GGA-PBE gives TiGe (space group Fm-3m) (in the ZrGe lattice) (remark: without LO-TO splitting) a highest phonon wavenumber at q = 0 (without LO–TO splitting) of 215 1/cm.
r²SCAN predicts that indium oxide (In2O3) (space group P-4m2) (in the Gd2O3 lattice) (remark: without LO-TO splitting) has a highest phonon wavenumber at q = 0 (without LO–TO splitting) of 543 1/cm. Experiment gives In2O3 (Ia-3) a highest zone-centre phonon of 636 cm⁻¹ (at 10 K, by Raman spectroscopy, on a single crystal).
PET-OMAD-S (machine-learned potential) gives Pt2InP (space group Pmn21) (remark: without LO-TO splitting) a highest phonon wavenumber at q = 0 (without LO–TO splitting) of 400 1/cm.
MACE-MPA-0 (machine-learned potential) predicts that Fe2Ni5 (space group R-3m) (remark: without LO-TO splitting) has a highest phonon wavenumber at q = 0 (without LO–TO splitting) of 285 1/cm.
PET-OMAD-S (machine-learned potential) predicts that D019 YAl3 (space group P63/mmc) (remark: without LO-TO splitting) has a highest phonon wavenumber at q = 0 (without LO–TO splitting) of 314 1/cm.
GGA-PBE predicts that rock-salt lithium fluoride ((001) in-plane biaxial strain of -0.5%) (remark: without LO-TO splitting) has a highest phonon wavenumber at q = 0 (without LO–TO splitting) of 286 1/cm. Experimentally, unstrained LiF (Fm-3m) has a highest zone-centre phonon of 305.2 cm⁻¹.
PBE+D3(BJ) gives zinc-blende cadmium selenide (remark: without LO-TO splitting) a highest phonon wavenumber at q = 0 (without LO–TO splitting) of 169 1/cm. Experiment gives CdSe (F-43m) a zone-centre TO phonon of 169 cm⁻¹ (zincblende, 300 K).
PET-OMAD-S (machine-learned potential) gives CuInSn2P4 (space group I-4) (remark: without LO-TO splitting) a highest phonon wavenumber at q = 0 (without LO–TO splitting) of 340 1/cm.
r2SCAN+SOC predicts that a 2D form of ordered W0.5Mo0.5Te2 (remark: without LO-TO splitting) has a highest phonon wavenumber at q = 0 (without LO–TO splitting) of 283 1/cm.
GGA-PBEsol predicts that w-boron nitride (space group P63mc) (remark: without LO-TO splitting) has a highest phonon wavenumber at q = 0 (without LO–TO splitting) of 1117 1/cm. Experimentally, BN (hexagonal, AA' stacking, P63/mmc) has a highest zone-centre phonon of 1366 cm⁻¹ (Raman spectroscopy).
PET-OMAD-S (machine-learned potential) gives a sheet of GeSnTe4 (remark: without LO-TO splitting) a highest phonon wavenumber at q = 0 (without LO–TO splitting) of 167 1/cm.
r²SCAN predicts that cubic potassium tantalate ((001) in-plane biaxial strain of -3%) (remark: without LO-TO splitting) has a highest phonon wavenumber at q = 0 (without LO–TO splitting) of 650 1/cm. Measurements on unstrained KTaO3 (Pm-3m) find a highest zone-centre phonon of 543 cm⁻¹ (powder, 300 K, infrared reflectivity).